{"compound": "MoN2W", "space_group": "#194", "method": "DFT (PBE)", "average volume per atom [Å³ per atom]": 10.2}
{"compound": "SeTeW", "system": "nanosheet, parallel-stacked bilayer, Te on top of Se", "method": "optB88-vdW", "remark": "doubtful", "CBM depth below vacuum [eV]": 4.82}
{"compound": "GeBiSbTe4", "system": "sheet, two layers, parallel, Te over Ge", "method": "DFT-LDA", "remark": "doubtful", "workfunction [eV]": 5.41}
{"compound": "CaNSr", "space_group": "#10", "system": "1/1 SL", "method": "r2SCAN meta-GGA", "electronic density of states near the Fermi level (within about 0.4 eV) [states/eV per atom]": 0.285}
{"compound": "Eu2STe", "space_group": "#123", "method": "r2SCAN+rVV10", "remark": "doubtful: it includes the strain energy of another functional's geometry", "E_form [eV atom⁻¹]": -2.14}
{"compound": "CMoSiW", "space_group": "#156", "method": "PET-OMat-S (machine-learned potential)", "second-order elastic constant C44 [GPa]": 200.2, "polycrystalline Poisson's ratio ν (Hill average)": 0.271, "aggregate compressional wave velocity V_P [km s⁻¹]": 6.500, "speed of sound (shear waves, polycrystal) [km s⁻¹]": 3.641, "θ_D^el [K]": 518.2}
{"compound": "InKOSe", "space_group": "#25", "method": "PW91", "electronic density of states near the Fermi level (within about 0.4 eV) [states/eV per atom]": 0.140}
{"compound": "MgS3Si", "space_group": "#9", "method": "DFT (PBE)", "electron effective mass m* [mₑ]": 0.81}
{"compound": "K2NbO6Ta", "space_group": "#25", "system": "1/1 SL", "method": "PET-MAD-S 1.6 (machine-learned potential)", "average volume per atom [Å³ per atom]": 12.9}
{"compound": "CdCl2", "system": "nanosheet, bilayer, 180° twist, Cl on top of Cl", "method": "r2SCAN meta-GGA", "CBM depth below vacuum [eV]": 3.85}
{"compound": "CuFe2Ni", "space_group": "#123", "method": "EAM (force field)", "second-order elastic constant C44 [GPa]": 86.92, "frequency of the highest optical mode at Γ in the computed cell [cm^-1]": 287.0}
{"compound": "GaSe", "system": "nanosheet, bilayer, 180° twist, Se above a hollow site", "method": "revPBE+D3(BJ)", "CBM depth below vacuum [eV]": 3.87}
{"compound": "NaAgSe", "space_group": "P4/mmm", "system": "2 + 2 superlattice", "method": "DFT (PBEsol)", "average volume per atom [Å³ per atom]": 22.9}
{"compound": "MoSeTe", "system": "nanosheet", "method": "r2SCAN meta-GGA", "remark": "doubtful", "CBM depth below vacuum [eV]": 4.22}
{"compound": "cubic perovskite CsI3Sn", "method": "DFT (PBE)", "average volume per atom [Å³ per atom]": 50.1, "measured": "CsI3Sn (Pnma): volume = 43.59 Å³/atom (300 K, diffraction)"}
{"compound": "AsFeGaO6Sb", "space_group": "#146", "system": "1/1 SL", "method": "DFT-LDA", "remark": "not the ground state", "magnetic moment [μ_B/atom]": 0.50}
{"compound": "Ni2SnBi", "space_group": "P-6m2", "system": "3 + 3 superlattice", "method": "r2SCAN meta-GGA", "electronic density of states near the Fermi level (within about 0.4 eV) [states/eV per atom]": 0.528}
{"compound": "SeSnTe", "system": "nanosheet, parallel-stacked bilayer, Te on top of Se", "method": "PBE+D3(BJ)", "lattice parameter a [Å]": 3.929, "mean nearest-neighbor separation [Å]": 2.819, "height difference Δz between the highest and lowest atoms [Å]": 10.54, "center-to-center interlayer distance [Å]": 7.112}
{"compound": "In2Al2SbAs2P", "space_group": "Pmm2", "system": "1 + 1 superlattice", "method": "DFT (PBE)", "K_0 [GPa]": 56}
{"compound": "GeC", "system": "sheet", "method": "rev-vdW-DF2", "ionization energy [eV]": 5.00}
{"compound": "AgAuBa2Bi2", "space_group": "#187", "system": "1/1 SL", "method": "optB88-vdW", "electronic density of states near the Fermi level (within about 0.4 eV) [states/eV per atom]": 0.097}
{"compound": "Al4AsBi2Sb", "space_group": "#115", "system": "2/2 SL", "method": "MACE-MPA-0 (machine-learned potential)", "E_form [eV atom⁻¹]": -0.08}
{"compound": "cubic perovskite AlLaO3", "method": "r2SCAN meta-GGA", "average volume per atom [Å³ per atom]": 10.9, "measured": "volume = 11.11 Å³/atom (diffraction)"}
{"compound": "NbS2", "system": "sheet, two layers, parallel, S over a hollow", "method": "PBE+D3(BJ)", "electronic density of states near the Fermi level (within about 0.2 eV) [states/eV per atom]": 0.850, "bilayer E_bind per unit area [J/m²]": 0.527}
{"compound": "SSeSn2", "space_group": "#123", "method": "DFT (PBE)", "lattice parameter a [Å]": 4.211, "unit-cell parameter c [Å]": 5.948, "ρ_calc [g/cm^3]": 5.487, "mean nearest-neighbor separation [Å]": 2.974, "mean S–neighbor distance (6 nearest neighbors) [Å]": 2.976}
{"compound": "F2NbS", "space_group": "#123", "method": "DFT (PBEsol)", "average volume per atom [Å³ per atom]": 19.2}
{"compound": "HgS2Zn", "space_group": "#156", "method": "PET-OMat-S (machine-learned potential)", "average volume per atom [Å³ per atom]": 23.4}
{"compound": "Co3Ag", "space_group": "P63/mmc", "method": "r2SCAN meta-GGA", "magnetic moment [μ_B/atom]": 1.46}
{"compound": "SSeW", "system": "nanosheet, parallel-stacked bilayer, S on top of Se", "method": "DFT-LDA", "remark": "doubtful", "ionization energy [eV]": 4.69}
{"compound": "AlBNAs", "space_group": "P3m1", "method": "RPBE", "m_h* (harmonic average over directions) [mₑ]": 0.318}
{"compound": "CsRbO2", "space_group": "Pmmn", "system": "1 + 1 superlattice", "method": "DFT (PBEsol)", "mean Cs–neighbor distance (6 nearest neighbors) [Å]": 2.951}
{"compound": "calcite-type GaBO3", "space_group": "R-3c", "method": "MACE-MPA-0 (machine-learned potential)", "E_form [eV atom⁻¹]": -2.28}